First-principles data

Th$_{2}$AsO$_{2}$I (P4mm) / DFT-r2SCAN / volume: 23 Å³ per atom
PtPb$_{2}$ (P31m) / DFT (LDA) / volume: 24 Å³ per atom
NiW (P4/mmm) / SevenNet-l3i5 (machine-learned potential) / volume: 13 Å³ per atom
KLaNb$_{2}$O$_{6}$ (P4/mmm), (100) biaxial strain, ε = +0.5% / DFT-PBE / volume: 13 Å³ per atom
Bi2Al4O9 (Pbam), -1% biaxial strain in the (001) plane / DFT-PBEsol / volume: 12 Å³ per atom [experiment: unstrained Bi2Al4O9 (Pbam): volume 11.90 Å³/atom (diffraction)]
CaGaN (P4/nmm), (001) biaxial strain, ε = -1.6% / PET-OMAD-S (machine-learned potential) / volume: 15 Å³ per atom [experiment: unstrained CaGaN (P4/nmm): volume 16.05 Å³/atom (diffraction)]
rock-salt LiCl / SevenNet-0 (machine-learned potential) / volume: 17 Å³ per atom [experiment: volume 17.00 Å³/atom (diffraction)]
Ga$_{5}$BN$_{4}$As$_{2}$ (P3m1) / PET-OMAD-S (machine-learned potential) / volume: 13 Å³ per atom
AlBN2 (P-62m), at 4 GPa / rev-vdW-DF2 / volume: 10 Å³ per atom
Ti$_{2}$PtNiSi$_{2}$ (Pmn2$_{1}$), (010) biaxial strain, ε = -1.5% / DFT-PBEsol / volume: 13 Å³ per atom
RbAuC$_{2}$N$_{2}$ (R-3) / DFT-PBE / volume: 27 Å³ per atom [experiment: RbAuC2N2 (C2/c): volume 22.07 Å³/atom (diffraction)]
CuNdO$_{2}$ (I4$_{1}$/amd) / MACE-MPA-0 (machine-learned potential) / volume: 15 Å³ per atom [experiment: CuNdO2 (R-3m): volume 16.99 Å³/atom (diffraction)]